DFT results

Formula & Space group & Case & Theory & Result & lab value \\
\hline
wurtzite copper hydride & - & - & GGA-PBEsol & mean atomic volume 8 Å³ per atom & volume 8.36 Å³/atom (diffraction) \\
VMn & Pm-3m & -2% biaxial strain in the (001) plane & GGA-PBE & electronic density of states at the Fermi level N(E$_F$) 0.315 states/eV per atom; average v$_F$ 5.441 10⁵ m/s; strain-induced change in total energy 17.11 meV per atom; average in-plane stress (tensile positive) -11.51 GPa & - \\